Task: estimate the PBEsol result for the (010) surface of demicheleite-(I) (BiSI) (4.2 Å thick layer).
Answer: calculated energy gap 2.29 eV
In experiments on bulk BiSI (Pnma), the band gap is 1.63 eV (band-edge photoluminescence peak at room temperature).

Q: What does PBE give for the (100) surface of CoNiCu [I4mm, No. 107] (6.2 Å thick layer)?
A: The magnetization M is 0.78 μB per atom.

Q: What does PBEsol give for a neutral vacancy on the silicon sublattice (next to 1 Ge and 3 Si) in ordered Si<sub>0.5</sub>Ge<sub>0.5</sub> [R3m, No. 160] (in-plane biaxial strain of +2.4%, (0001) orientation (pseudocubic {111}), 32-atom simulation cell, Si-rich growth conditions)?
A: The energy of formation is 2.90 eV.

Q: What does r2SCAN give for neutral antisite manganese on the antimony sublattice in CuMnSb [I-4m2, No. 119] (24-atom supercell, elemental reference states) (remark: doubtful: it includes the strain energy of another functional's geometry)?
A: The energy of formation is 1.41 eV.

Q: What does LDA give for the (001) surface of rock-salt NbC [Fm-3m] (8.9 Å film) (remark: doubtful: it includes the strain energy of another functional's geometry)?
A: The surface energy per unit area is 1.86 J m⁻².
As measured, NbC (Fm-3m) has a mean surface energy of 2.35 J/m².

Task: estimate the PBEsol result for the (001) surface of Co<sub>2</sub>Cu [P2/m, No. 10] (12.1 Å thick layer).
Answer: magnetization M 1.13 μB per atom

Q: What does PET-OMAD-S (machine-learned potential) give for Rh [Fm-3m]?
A: The longitudinal sound velocity v<sub>l</sub> (polycrystalline) is 6.355 km/s, the v<sub>t</sub> (polycrystal) is 3.745 km/s and the Θ<sub>D</sub> (elastic) is 519.2 K.
Experimentally, it has a longitudinal speed of sound of 6190 m/s, a transverse speed of sound of 3.64 km/s (polycrystal) and a Debye temperature of 480 K (compiled low-temperature limit).

Task: estimate the PBE result for the (11-20) surface of CsLaNF [R3m, No. 160] (3.9 Å thick layer).
Answer: surface energy per unit area 0.37 J m⁻²

Task: estimate the PBE result for CdS [P-3m1, No. 164].
Answer: length of lattice vector a 3.874 angstrom and unit cell dimension c 6.459 angstrom

Task: estimate the PBE0@PBE result for the (001) surface of low cristobalite (SiO<sub>2</sub>) (5.3 Å thick layer).
Answer: calculated energy gap 6.02 eV
When bulk SiO2 (phase not stated) is measured, the band gap is 9.0 eV (300 K).

Task: estimate the PET-OMAD-S (machine-learned potential) result for YSc<sub>2</sub>AlN<sub>4</sub> [Pmmm, No. 47].
Answer: Θ<sub>D</sub> (elastic) 778.5 K

Task: estimate the PET-MAD-S 1.6 (machine-learned potential) result for a neutral vacancy on the molybdenum sublattice (site 1 of 2) in TiMo<sub>3</sub>S<sub>8</sub> [P-6m2, No. 187] (36-atom supercell, elemental reference states) (remark: doubtful: it includes the strain energy of another functional's geometry).
Answer: energy of formation 6.36 eV

Task: estimate the rev-vdW-DF2 result for a sheet of HfZrTiSe6 [R3] (1 layer).
Answer: cleavage energy E<sub>cl</sub> 0.35 J m⁻²

Q: What does LDA give for the (010) surface of ordered Hf<sub>0.5</sub>Zr<sub>0.5</sub>O<sub>2</sub> [P2<sub>1</sub>/m, No. 11] (3.6 Å thick layer)?
A: The EA is 2.96 eV.

Task: estimate the PBE result for Co<sub>2</sub>HfSi<sub>2</sub> [I4/mmm, No. 139].
Answer: V/N 13.3 A^3/atom

Task: estimate the non-SCC DFTB (tight binding) result for the (11-20) surface of SiC [R-3m, No. 166] (7.7 Å thick layer).
Answer: surface energy per unit area 2.36 J m⁻²
In experiments on SiC (phase not stated), the mean surface energy is 2.8 J/m² (ceramic).

Task: estimate the PBEsol result for Ti substituting for Hf (next to 2 N and 4 O) in Hf3N2O3 [Cmcm] (1 in 12).
Answer: length of lattice vector a 4.015 angstrom, b-axis lattice constant 10.44 angstrom, unit cell dimension c 10.38 angstrom, mean dopant–neighbour distance over the 6 closest atoms 2.027 angstrom and relative change in volume per atom -1.541 %

Task: estimate the MACE-MPA-0 (machine-learned potential) result for ordered AlP<sub>0.125</sub>As<sub>0.875</sub> [Cm, No. 8].
Answer: G<sub>H</sub> 36.20 GPa, aggregate Young's modulus Y (VRH) 95.29 GPa, highest zone-center phonon frequency of the computed cell 396.6 cm^-1, isotropic Poisson ratio (VRH) 0.316, Vickers hardness predicted by an empirical model 5.466 GPa and longitudinal sound velocity v<sub>l</sub> (polycrystalline) 6.224 km/s

Task: estimate the r2SCAN result for a neutral carbon interstitial in HfTa<sub>2</sub>Nb<sub>3</sub>N<sub>6</sub> [Pm, No. 6] (24 atoms/cell).
Answer: maximum atomic displacement in the host lattice 1.411 angstrom

Q: What does PBEsol give for the (110) surface of L10 NiFe [P4/mmm] (5.2 Å film)?
A: The DOS near E<sub>F</sub> (about ±0.2 eV) is 1.004 states/eV per atom, the spin polarization near E<sub>F</sub> is -61.69 % and the highest spin moment of any atom is 2.919 Bohr magnetons.

Q: What does LDA give for the (010) surface of CdMnZnTe<sub>3</sub> [Imm2, No. 44] (6.6 Å thick layer) (remark: doubtful: it includes the strain energy of another functional's geometry)?
A: The surface energy per unit area is 0.48 J m⁻².

Task: estimate the revPBE result for the (11-20) surface of Si<sub>2</sub>CGe [R3m, No. 160] (10.0 Å thick layer) (remark: doubtful).
Answer: DOS near E<sub>F</sub> (about ±0.2 eV) 0.322 states/eV per atom

Task: estimate the SevenNet-0 (machine-learned potential) result for a substitutional titanium impurity at the nickel site (site 5 of 8) in ordered Ni<sub>2</sub>Ge<sub>0.25</sub>Si<sub>0.75</sub> [Pm, No. 6] (1 in every 16 substituted).
Answer: substitution energy E<sub>sub</sub> -0.39 eV

Q: What does GFN1-xTB (tight binding) give for a neutral vacancy on the germanium sublattice (next to 3 C) in Ge<sub>3</sub>C [P3m1, No. 156] (36 atoms/cell)?
A: The DOS near E<sub>F</sub> (about ±0.4 eV) is 0.224 states/eV per atom.

Q: What does r2SCAN give for neutral antisite titanium on the cobalt sublattice in C15 TiCo<sub>2</sub> (24 atoms/cell)?
A: The DOS near E<sub>F</sub> (about ±0.4 eV) is 1.240 states/eV per atom.

Q: What does EAM (force field) give for TiMo<sub>2</sub> [P2<sub>1</sub>/m, No. 11]?
A: The G<sub>H</sub> is 87.44 GPa and the aggregate Young's modulus Y (VRH) is 227.1 GPa.

Task: estimate the PBEsol result for a neutral P vacancy (4-fold site) in NbP2 [C2/m] (36-atom cell).
Answer: maximum atomic displacement in the host lattice 0.200 angstrom

Task: estimate the LAK result for GaAlAs2 [P3m1] (under +2.4% of biaxial strain in the (0001) plane).
Answer: calculated largest eigenvalue gap in the neighborhood of the Fermi level 1.300 eV and calculated energy separation between the highest filled and lowest empty states 1.300 eV

Task: estimate the SevenNet-0 (machine-learned potential) result for Sc<sub>3</sub>AlIn<sub>2</sub>N<sub>6</sub> [Cm, No. 8].
Answer: highest zone-center phonon frequency of the computed cell 647.3 cm^-1 and E<sub>mix</sub> (ref. ScInN<sub>2</sub> and ScAlN<sub>2</sub>, both Cm) 29.45 meV/atom

Q: What does PBEsol give for a neutral vacancy on the phosphorus sublattice (site 2 of 5) in Al<sub>6</sub>P<sub>5</sub>As [P3m1, No. 156] (36 atoms/cell) (remark: doubtful: the moment doesn't fit the electron count, so bands are partly filled on this k-mesh)?
A: The cell spin magnetic moment is 0.876 Bohr magnetons and the highest spin moment of any atom is 0.050 Bohr magnetons.

Task: estimate the PBE result for a substitutional aluminum impurity at the germanium site in PdNiGeSi [Pmn2<sub>1</sub>, No. 31] (1 in every 8 substituted).
Answer: DOS near E<sub>F</sub> (about ±0.4 eV) 0.285 states/eV per atom

Q: What does r2SCAN give for ordered AlAs<sub>0.125</sub>P<sub>0.125</sub>Sb<sub>0.75</sub> [Amm2, No. 38]?
A: The E<sub>mix</sub> (ref. Al<sub>4</sub>PSb<sub>3</sub> and Al<sub>4</sub>AsSb<sub>3</sub>, both Pmm2) is 0.230 meV/atom.